SnPtPrLi (space group F-43m) by GGA-PBE (remark: 4f levels left out) → computed bandgap 0.7 eV
vacancy-ordered double perovskite Cs2PtBr6 (space group Fm-3m) by DD-r2SCANH with spin-orbit coupling → computed bandgap 3.1 eV; vs experimental value: optical gap 1.88 eV (powder)
W3Te2Se4 (space group Cmcm) by HSE → computed bandgap 1.2 eV
TiHfO4 (space group P2/c) by DD-r2SCANH with spin-orbit coupling → computed bandgap 5.4 eV; vs experimental value: TiHfO4 (orthorhombic, Pbcn): optical gap 3.42 eV (film, annealed, indirect allowed transition, XPS Hf:Ti 0.38:0.62, optical absorption)
Co2BiSrO6 (space group C2) by r²SCAN → computed bandgap 0.7 eV
MnB (space group I4_1/amd) by GGA-PBE → computed bandgap 0.0 eV; vs experimental value: MnB (Pnma): band gap 0 eV (a metal, no gap)
Cs4V2O7 (space group C2/m) by HSE → computed bandgap 5.1 eV
PbCaSr (space group R-3m) by HSE → computed bandgap 0.9 eV
KAlSi3O8 (space group Cm) by r2SCAN0 → computed bandgap 9.5 eV
TiRaO3 (space group P4mm) by r2SCANh → computed bandgap 3.1 eV
PdHgO3 (space group Cmmm) by r²SCAN → computed bandgap 0.0 eV
double perovskite Sr2AlTaO6 (space group Fm-3m) by HSE → computed bandgap 5.2 eV
β-FeBiO3 (space group Pnma) by HSE → computed bandgap 2.9 eV
BOF (space group P4_2/m) by r2SCAN+rVV10 → computed bandgap 9.6 eV
chalcopyrite InAgSe2 by HSE → computed bandgap 1.0 eV; vs experimental value: band gap 1.2 eV
Rb2LiRhBr6 (space group Fm-3m) by HSE → computed bandgap 2.3 eV
NaAlC2O6 (space group R-3) by HSE → computed bandgap 6.8 eV
K2B2S3O13 (space group C2) by HSE → computed bandgap 8.0 eV
CrAgRbO4 (space group P31c) by HSE → computed bandgap 3.6 eV
Rb2GeBr6 (space group Fm-3m) by GGA-PBE → computed bandgap 0.8 eV
Na3Nb3O12B2 (space group Cc) by DD-r2SCANH with spin-orbit coupling → computed bandgap 5.6 eV
Ni16Y6Si7 (space group Fm-3m) by r²SCAN → computed bandgap 0.0 eV
MnCaSi (space group P4/nmm) by HSE → computed bandgap 0.4 eV
InSiTe3 (space group P-31m) by HSE → computed bandgap 0.9 eV